Formula  Symmetry  Case  Functional  Remark  Result  expt.
In<sub>5</sub>PAs<sub>2</sub>Sb<sub>2</sub>  #160  biaxially strained by +1.5% in the (0001) plane  PET-OMat-S (machine-learned potential)  -  energy relative to the unstrained cell 3.733 meV/atom; mean in-plane stress, positive in tension 1.268 GPa  -
NbN  Fm-3m  -  AM05  -  density of states within about 0.2 eV of the Fermi level 0.501 states/eV per atom; shear modulus (Hill average) 126.1 GPa; Young's modulus (Hill average) 336.0 GPa; elastic constant C11 695.3 GPa; elastic constant C12 154.1 GPa; elastic constant C44 71.31 GPa  shear modulus = 165 GPa (Voigt average of elastic constants measured by neutron scattering), Young's modulus = 400 GPa (sound velocity), C11 = 608 GPa (295 K, neutron scattering), C12 = 134 GPa (295 K, neutron scattering), C44 = 117 GPa (295 K, neutron scattering)
CuNi<sub>7</sub> intermetallic  #225  -  AM05  -  density of states within about 0.2 eV of the Fermi level 1.429 states/eV per atom; spin polarisation near the Fermi level -74.09 %; largest spin moment on one atom 0.592 μB  -
B1 strontium telluride  -  biaxially strained by -2.4% in the (111) plane  GW (G0W0@PBE)  -  theoretical smallest direct gap 3.356 eV  unstrained SrTe (Fm-3m): smallest direct gap = 3.6 eV (optical spectroscopy)
ThRu2Ge2  I4/mmm  +1.6% uniaxial strain along [110]  PET-OMat-S (machine-learned potential)  -  volume 18.6 Å³ per atom  -
hafnium zirconium oxide HfZr<sub>3</sub>O<sub>8</sub>  #115  shear strain of +3.6% between the [110] and [001] directions  HSE06@PBE  -  theoretical band gap 6.18 eV  -
Fe5Ge2Si  Pbam  -  PBE  -  lattice constant a 4.931 Å; lattice constant b 9.680 Å; lattice constant c 3.894 Å  -
barium copper tin sulfide BaCuSnS<sub>4</sub>  #107  -  PBEsol  -  density 4.612 g/cm³; mean distance to the nearest neighbour 2.581 Å; lattice constant a 4.573 Å; lattice constant c 15.42 Å; mean distance from the S site to its 2 nearest neighbours 2.489 Å  -
cubic perovskite rubidium niobate  -  -  SevenNet-l3i5 (machine-learned potential)  -  volume 13.8 Å³ per atom  RbNbO3 (P-1): volume = 17.24 Å³/atom (diffraction)
zirconium molybdenum ruthenium silicide Zr<sub>2</sub>MoRu<sub>3</sub>Si<sub>3</sub>  #38  +2% strain applied along the [100] axis  PBE  -  density of states within about 0.2 eV of the Fermi level 0.580 states/eV per atom  -
tin zirconium sulfide Sn<sub>2</sub>ZrS<sub>6</sub>  -  freestanding sheet  PBEsol  -  electron affinity 5.94 eV  -
wurtzite zinc(II) oxide  #186  -  PBEsol  -  elastic constant C33 217.1 GPa; elastic constant C44 35.98 GPa  C33 = 211 GPa, C44 = 44 GPa (wurtzite, 298 K)
aluminum nitride (AlN)  #194  -  PET-MAD-S 1.6 (machine-learned potential)  -  elastic Debye temperature 1104 K  AlN (wurtzite, P63mc): Debye temperature = 1150 K
rock salt lead(II) telluride  -  -  LDA  -  volume 32.7 Å³ per atom  volume = 33.61 Å³/atom (298 K, diffraction)
SiO2  P41212  at 6 GPa  PBE+D3  -  volume 11.6 Å³ per atom  SiO2 (P3121) at ambient pressure: volume = 12.56 Å³/atom (diffraction)
Mo<sub>2</sub>SeTe<sub>3</sub>  #156  biaxially strained by +2.4% in the (0001) plane  rev-vdW-DF2  -  volume 24.9 Å³ per atom  -
gallium aluminum arsenide Ga<sub>3</sub>AlAs<sub>4</sub>  #156  +3.6% uniaxial deformation along [0001], cell otherwise fixed  LDA  -  energy relative to the unstrained cell 13.71 meV/atom; uniaxial stress, positive in tension 5.318 GPa  -
MnFePtNi<sub>9</sub> intermetallic  #99  biaxially strained by +2% in the (110) plane  PBE  -  net magnetic moment 1.01 μB per atom  -
Ga2AlSb3  Cm  -  PBE  -  density 4.887 g/cm³; mean distance to the nearest neighbour 2.690 Å; lattice constant a 16.32 Å; lattice constant b 4.394 Å; lattice constant c 10.48 Å; β of the conventional cell 105.9 °  -
ZnSnO2  I4mm  -  LDA  -  hole mass (harmonic mean over directions) 0.516 m_e; elastic constant C11 127.8 GPa; elastic constant C12 130.4 GPa; elastic constant C13 57.74 GPa; elastic constant C33 164.2 GPa  -
L11 CoPt  -  -  PET-OMat-S (machine-learned potential)  -  volume 13.6 Å³ per atom  CoPt (P4/mmm): volume = 13.34 Å³/atom (diffraction)
ferroelectric LN  #161  -  PET-OMat-S (machine-learned potential)  -  elastic constant C44 46.07 GPa; Poisson's ratio (Hill average) 0.278; longitudinal speed of sound in a polycrystal 6.342 km/s; transverse speed of sound in a polycrystal 3.515 km/s; elastic Debye temperature 523.2 K  C44 = 59.65 GPa (single crystal, 299 K), Poisson's ratio = 0.25, longitudinal speed of sound = 6.57 km/s (acoustic velocity for backward Brillouin scattering), transverse speed of sound = 3.57 km/s, Debye temperature = 560 K (calorimetric, approximate; same value from elastic constants)
Mg4SnSiO8  F-43m  -1.5% biaxial strain in the (001) plane  PBE0@PBE  -  theoretical smallest direct gap 5.580 eV  -
layered lithium niobite  -  -  SevenNet-l3i5 (machine-learned potential)  -  volume 9.9 Å³ per atom  volume = 9.66 Å³/atom (diffraction)
TiMoIr₃Co₃  No. 115  -  PBEsol  -  formation energy -0.36 eV per atom  -
AgCuO2  C2/m  -  PBE  doubtful  lattice constant a 6.556 Å  a = 6.076, b = 2.809, c = 5.873 Å (neutron powder diffraction, on the paper's own axes)
Zr<sub>6</sub>SiGeO<sub>16</sub>  #5  -  MACE-MPA-0 (machine-learned potential)  -  volume 11.3 Å³ per atom  -
germanium monoselenide (GeSe)  -  freestanding sheet  PET-OMAD-S (machine-learned potential)  -  lowest optical phonon at the zone centre (negative if imaginary) 72.81 cm⁻¹  -
PbSb2Te4  -  sheet  HSE06  -  ionization potential 5.33 eV  -
BiAl₃O₆  No. 146  -  SevenNet-0 (machine-learned potential)  -  lowest optical phonon at the zone centre (negative if imaginary) 118.1 cm⁻¹  -
zinc aluminum selenide (ZnAl<sub>2</sub>Se<sub>4</sub>)  #82  -1% strain applied along the [001] axis  PBE  -  lattice constant a 5.647 Å; lattice constant c 10.87 Å; density 4.169 g/cm³; mean distance to the nearest neighbour 2.432 Å; shortest distance from Al to its first shell of neighbours 2.420 Å; longest distance from Al to its first shell of neighbours 2.426 Å  unstrained ZnAl2Se4 (I-4): density = 4.37 g/cm³ (direct experimental density, not x-ray); unstrained ZnAl2Se4 (defect chalcopyrite, I-4): a = 5.503, c = 10.9 Å (298 K)
hafnium tin oxide HfSnO<sub>4</sub>  #18  -  PBEsol  doubtful: the cells may differ in a second way, such as a distortion that only some of them made, so their differences needn't come from the stated change  density 8.314 g/cm³; mean distance to the nearest neighbour 2.034 Å; lattice constant a 4.875 Å; lattice constant b 5.189 Å; lattice constant c 5.704 Å; mean distance from the Sn site to its 7 nearest neighbours 2.248 Å  -